Calculations on skutterudite RhSb₃ with LAK yield an elastic constant C33 of 159 GPa, an elastic constant C44 of 47.4 GPa and an elastic constant C66 of 47.4 GPa.
With r2SCAN0, we obtain for danburite (CaSi₂B₂O₈) a calculated band gap of 8.87 eV.
Calculations on SnCs₂P₂Se₆ (P2₁/c, no. 14) with SCAN yield a volume of 34.1 Å³/atom. In the lab, it shows a volume of 32.97 Å³/atom (293 K, diffraction).
With RPA, we obtain for Zn₂Ca (Imma, no. 74) (at the r2SCAN geometry) a bulk modulus of 47 GPa.
With an optimally tuned hybrid, we obtain for AlCaSiN₃ (Cc, no. 9) (at the r2SCAN geometry) a calculated band gap of 5.40 eV. As measured, AlCaSiN3 (orthorhombic, Cmc21) has a band gap of 4.91 eV.
Calculations on Nd3Ni13B2 (P6/mmm) with PBEsol yield an energy of formation of -0.38 eV/atom.
Calculations on PdK₂Se₁₀ (Pbam, no. 55) with SCAN yield an energy of formation of -0.46 eV/atom.
With revPBE, we obtain for Cs2SO4 (Pnma) an energy of formation of -1.73 eV/atom. In experiments on Cs2SO4 (Pnma), the formation enthalpy is -2.167 eV/atom (298 K).
With BLYP, we obtain for mixed-valence perovskite AuCsBr₃ a volume of 41.9 Å³/atom.
Calculations on wulfenite (PbMoO4) (I41/a) (on the r2SCAN structure) with PBE0 yield a calculated band gap of 4.46 eV.
With HSE06, we obtain for Ca₄GdO₁₀B₃ (Cm, no. 8) an elastic constant C33 of 166 GPa, an elastic constant C44 of 32.0 GPa and an elastic constant C66 of 53.2 GPa.
Calculations on 3C-SiC with BEEF-vdW yield a volume of 10.4 Å³/atom. In experiments on it, the volume is 10.35 Å³/atom (diffraction).
With LDA, we obtain for LuSi (Cmcm, no. 63) a volume of 18.8 Å³/atom.
Calculations on Co3O4 (Fd-3m) with AM05 yield an isotropic shear modulus of 81.5 GPa, an isotropic Young's modulus of 218 GPa, an isotropic Poisson's ratio of 0.339, an elastic constant C11 of 328 GPa, an elastic constant C12 of 174 GPa and an elastic constant C13 of 174 GPa. When Co3O4 (Fd-3m) is measured, the shear modulus is 83.7 GPa (polycrystal, 295 K, resonant ultrasound spectroscopy), the Young's modulus is 219 GPa (polycrystal, 295 K, resonant ultrasound spectroscopy) and the Poisson's ratio is 0.308 (polycrystal, 295 K, resonant ultrasound spectroscopy).
Calculations on Cu3Au-type Au₃Pd with AM05 yield a volume of 16.3 Å³/atom.
Calculations on As2O5 (P212121) with PET-OMATPES (a learned potential that was trained on r2SCAN), at its own relaxed structure and not DFT's yield an energy of formation of -1.19 eV/atom. As measured, it has a formation enthalpy of -919.9 kJ/mol (298 K, Kubaschewski thermochemical tables).
With r2SCANh, we obtain for GaN an energy of formation of -0.68 eV/atom. As measured, it has a formation enthalpy of -160 kJ/mol, or -0.81 eV/atom (298 K, thermochemical tables).
With HLE17, we obtain for Cd₂SrSb₂ (P3̄m1, no. 164) (lattice parameters and atomic positions from r2SCAN+rVV10) a calculated band gap of 0.39 eV.
With vdW-DF2, we obtain for beta-PdH a volume of 9.8 Å³/atom. As measured, it has a volume of 8.52 Å³/atom (diffraction).
With MS2, we obtain for cubic Hf₃N₄ (I4̄3d, no. 220) a bulk modulus of 262 GPa. As measured, Hf3N4 (I-43d) has a bulk modulus of 227 GPa (cubic (c-Hf3N4)).
Calculations on 211 MAX phase AlTi₂C with r2SCAN yield an elastic constant C33 of 295 GPa and an elastic constant C44 of 119 GPa.
With vdW-DF3-opt2, we obtain for hexagonal P₄O₁₀ a calculated band gap of 5.46 eV. In the lab, P4O10 (amorphous) shows an optical gap of 8.6 eV (UV absorption edge).
Calculations on SbSeI (Pnma, no. 62) (lattice parameters and atomic positions from r2SCAN+rVV10) with G₀W₀@r2SCAN yield a calculated least direct gap of 2.23 eV.
Calculations on α-SrSiO3 (C2/c) with rVV10 yield an energy of formation of -3.15 eV/atom. Experimentally, it has a formation enthalpy of -1633.9 kJ/mol (298 K).